rhombohedral cadmium metatitanate by r2SCAN (remark: doubtful: it includes the strain energy of another functional's geometry) => formation energy -2.57 eV per atom; vs measured: formation enthalpy -1231 kJ/mol (298 K, Barin's thermochemical tables)
B4PN3 (P-43m, No. 215) by MACE-MPA-0 (machine-learned potential) => formation energy -0.52 eV per atom
RhLiRb2Br6 (P-3m1, No. 164) by PBE (remark: doubtful: it includes the strain energy of another functional's geometry) => formation energy -1.29 eV per atom
VCrS2Se2 (P3m1, No. 156) by LDA (remark: doubtful: it includes the strain energy of another functional's geometry) => formation energy -0.78 eV per atom